First-principles data

orthorhombic BaSrHfPbO₆ in No. 25 by PBEsol (remark: doubtful: it includes the strain energy of another functional's geometry) -> ΔHf -2.6 eV atom⁻¹
trigonal ordered W₀.₅Mo₀.₅Se₀.₅S₀.₅Te in No. 156, +1.6% uniaxial strain along [11-20] by rev-vdW-DF2 -> theoretical energy gap 0.4 eV
trigonal Hf₂MoCN₂ in No. 156, -1.5% biaxial strain in the (0001) plane, other dimensions held by r2SCAN -> electronic DOS in a window of about ±0.2 eV centered on the Fermi energy 0.324 states/eV per atom
Mg2SnGeO6 in Cm, -1.5% biaxial strain in the (100) plane by LAK -> theoretical energy gap 1.1 eV
tetragonal InNa₂AgO₂ in No. 107 by PBEsol (remark: without LO-TO splitting) -> highest Γ-point phonon frequency 533 cm-1
W4S3Se5 in Cm, Cm order with 40% unlike pairs by r2SCAN+D3(BJ) -> ΔHf -0.7 eV atom⁻¹
HfZr₂S₆, free-standing 2D crystal, +0.75% uniaxial strain in its plane, at right angles to a shortest lattice vector by HSE06@PBE -> theoretical energy gap 2.1 eV
orthorhombic Pb₃Zr₂TiO₉ in No. 38, -3% biaxial strain in the (100) plane by r2SCAN (remark: doubtful) -> me* 1.56 m_e
rhombohedral ordered Mg₀.₅Zn₀.₅Te in No. 160 by HSE06+D3(BJ)-ATM+SOC -> theoretical minimum direct energy gap 2.048 eV
hexagonal Hf₅Ga₃ in No. 193, -2.4% biaxial strain in the (0001) plane by r2SCAN -> lattice constant a 7.752 Å, cell parameter along the c axis 5.758 Å, crystal density 12.21 g/cm³, mean nearest-neighbour distance 2.701 Å, shortest center-to-vertex distance in the Ga coordination polyhedron 2.674 Å, distance from gallium to the furthest atom in its first coordination sphere 3.308 Å; vs expt.: unstrained Hf5Ga3 (P63/mcm): a = 7.96, c = 5.678 Å (powder X-ray diffraction)
GaTe, sheet, +1.5% biaxial strain in its plane by r2SCAN -> ionization potential 5.5 eV
RbAlO2 in Fd-3m, +2.4% biaxial strain in the (001) plane, other dimensions held by PBEsol -> mean nearest-neighbour distance 2.165 Å, shortest center-to-vertex distance in the Rb coordination polyhedron 3.350 Å, distance from rubidium to the furthest atom in its first coordination sphere 3.539 Å
α-NaH2N in Fddd, +4.5% uniaxial strain along [001] by PBEsol -> ε(0) 5
rhombohedral AlNb₂Mo₃Co₇ in No. 160 by PBEsol -> electronic DOS in a window of about ±0.4 eV centered on the Fermi energy 1.192 states/eV per atom, spin polarisation of the electronic states near the Fermi level -1.35 %
monoclinic TiFeTe₄ in No. 10, -3% biaxial strain in the (100) plane by rVV10 -> electronic DOS in a window of about ±0.4 eV centered on the Fermi energy 0.750 states/eV per atom, maximum local spin moment 1.471 μB, energy difference ΔE with respect to the unstrained lattice 10.52 meV/atom, average in-plane stress (tensile positive) -1.809 GPa
orthorhombic ordered In₀.₅Al₀.₅N in No. 26 by PET-OMat-S (machine-learned potential) -> softest optical mode frequency at q = 0 (negative if unstable) 95.75 cm-1
cubic SrTiO₃ by GW (G0W0 from PBE) -> theoretical energy gap 3.4 eV; vs expt.: band gap = 3.2 eV (bulk)
orthorhombic HfVRe in No. 74 by PET-MAD-S 1.6 (machine-learned potential) (remark: without LO-TO splitting) -> highest Γ-point phonon frequency 298 cm-1
monoclinic W₂MoGe₂Si₄ in No. 8, -4.5% uniaxial strain along [010] by MACE-MPA-0 (machine-learned potential) -> energy difference ΔE with respect to the unstrained lattice 33.90 meV/atom, uniaxial stress (tension positive) -16.31 GPa
trigonal NiCoIn in No. 156 by LDA -> mean atomic volume 13 Å3/atom
tetragonal SrPbHf₂O₆ in No. 121 by MACE-MPA-0 (machine-learned potential) -> mean atomic volume 14 Å3/atom
MgIn in P4/mmm, -1% biaxial strain in the (110) plane by PBE (remark: without LO-TO splitting) -> highest Γ-point phonon frequency 191 cm-1
trigonal CrMoN₂ in No. 164, P-3m1 order with 62% unlike pairs by MACE-MPA-0 (machine-learned potential) -> bulk modulus B0 376 GPa
hexagonal Ti₃C₂Ge in No. 194, at 4.5 GPa by r2SCAN+D3(BJ) -> mean atomic volume 12 Å3/atom